DFT results

We ran PBEsol on HSE06 bands with spin–orbit coupling on cubic BAs (-2.4% biaxial strain in the (001) plane) and found that its electron mobility at 300 K (mean over directions) is 1653 cm²/(V s), its electron mobility at 300 K (in the strained plane, on average) is 1330 cm²/(V s), its electron mobility at 300 K (normal to the strained plane) is 2300 cm²/(V s), its hole mobility at 300 K (mean over directions) is 5291 cm²/(V s), its hole mobility at 300 K (in the strained plane, on average) is 4994 cm²/(V s) and its hole mobility at 300 K (normal to the strained plane) is 5884 cm²/(V s). When body-centered cubic Rb is calculated with r²SCAN, the density of states within about 0.2 eV of the Fermi level is 0.819 states/eV per atom, the mean Fermi velocity is 8.249 10⁵ m/s, the Drude plasma energy (mean over directions) is 3.830 eV and the resistivity times mean free path, ρλ (mean over directions) is 26.34 10⁻¹⁶ Ω m². Experiment gives it a plasma energy of 3.65 eV (from optical plasma edge, core polarisation neglected). We ran GW (G0W0@PBE) on ZnSe (at 0.5 GPa) and found that its calculated band gap is 2.2 eV. As measured, ZnSe (zincblende, F-43m) at ambient pressure has a band gap of 2.82 eV (0 K). We ran PBE on Ti3Ta3Al2 (R32) and found that its volume is 17 Å³/atom. When WRu2Al (Fm-3m) is calculated with r²SCAN, the lowest optical phonon at the zone centre (negative if imaginary) is 147.7 cm⁻¹. We ran PET-OMAD-S (machine-learned potential) on CaMg2SbAs (P-3m1) (2 + 2 superlattice) and found that its energy of formation is -0.8 eV/atom. We ran PET-OMAD-S (machine-learned potential) on ReSTe (F-43m) and found that its longitudinal speed of sound in a polycrystal is 3.909 km/s, its transverse speed of sound in a polycrystal is 2.077 km/s and its elastic Debye temperature is 250.1 K. We ran PBEsol on HfWVC2 (R3m) and found that its density of states within about 0.2 eV of the Fermi level is 0.318 states/eV per atom, its shear modulus (Hill average) is 155.2 GPa, its Young's modulus (Hill average) is 386.6 GPa, its elastic constant C11 is 465.0 GPa, its elastic constant C12 is 110.5 GPa and its elastic constant C13 is 163.3 GPa. When LaMg2Ge2 (P-3m1) is calculated with PBEsol, the bulk modulus is 57 GPa. We ran LDA on YC2 (P6/mmm) (on the lattice of YB2) and found that its density of states within about 0.2 eV of the Fermi level is 0.465 states/eV per atom. We ran LDA on body-centered cubic Ba and found that its Poisson's ratio (Hill average) is 0.233. Experimentally, it has a Poisson's ratio of 0.276 (bcc (A2)). When GaB2N2P (I-4m2) is calculated with LDA, the volume is 9 Å³/atom. We ran PBE on CsCl-type RuGa (remark: without LO-TO splitting) and found that its top optical phonon is 208 cm-1. When Ag (-3% biaxial strain in the (001) plane) is calculated with WC, the resistivity times mean free path, ρλ (in the basal plane) is 8.409 10⁻¹⁶ Ω m², the resistivity times mean free path, ρλ (along c) is 8.305 10⁻¹⁶ Ω m² and the mean in-plane stress, positive in tension is -3.286 GPa. We ran PET-OMAD-S (machine-learned potential) on rock-salt InTe (at 6 GPa) (remark: without LO-TO splitting) and found that its top optical phonon is 119 cm-1. When CsCl-type ScAg is calculated with PBEsol, the bulk modulus is 93 GPa. When 4H-Au (P63/mmc) is calculated with PBEsol, the resistivity from phonons at 300 K (in the basal plane) is 2.654 μΩ cm, the resistivity from phonons at 300 K (along c) is 2.964 μΩ cm, the electron-phonon coupling constant λ is 0.185 and the electrons' mean free path at 300 K is 31.81 nm. Measurements on Au (Fm-3m) find a resistivity of 2.21 μΩ cm (at 293 K) and an electron–phonon coupling constant of 0.13 (femtosecond pump-probe reflectivity). Measurements on Au (fcc, Fm-3m) find a resistivity of 2.2 μΩ cm (293 K). When naquite (FeSi) is calculated with HSE06 (remark: doubtful: the step to a band edge, which was taken from another method's bands, may not hold here), the calculated band gap is 1.4 eV. When it is measured, the band gap is 0.06 eV (ε, B20). When RuMo3N4 (P-6m2) (on the lattice of TaMo3N4) is calculated with r²SCAN+SOC, the density of states within about 0.2 eV of the Fermi level is 0.527 states/eV per atom. When NbMoRuC (P-6m2) is calculated with r²SCAN, the volume is 13 Å³/atom. When BaAlGeH (P3m1) is calculated with PBEsol, the volume is 21 Å³/atom. When it is measured, the volume is 21.32 Å³/atom (300 K, diffraction). When Na3As (P63/mmc) is calculated with PBE, the calculated smallest direct gap is 0.151 eV. We ran PBEsol on B2NP (P3m1) and found that its shear modulus (Hill average) is 193.2 GPa, its Young's modulus (Hill average) is 449.7 GPa, its elastic constant C11 is 467.4 GPa, its elastic constant C12 is 90.23 GPa, its elastic constant C13 is 60.65 GPa and its elastic constant C33 is 665.1 GPa. We ran r²SCAN on alpha-GeTe (R3m) and found that its lattice constant a is 4.187 Å, its lattice constant c is 11.03 Å, its density is 5.957 g/cm³, its mean distance to the nearest neighbour is 2.814 Å, its shortest distance from Ge to its first shell of neighbours is 2.814 Å and its longest distance from Ge to its first shell of neighbours is 3.293 Å. As measured, GeTe (R3m) has a = 4.16, c = 10.677 Å (powder XRD) and a density of 6.14 g/cm³.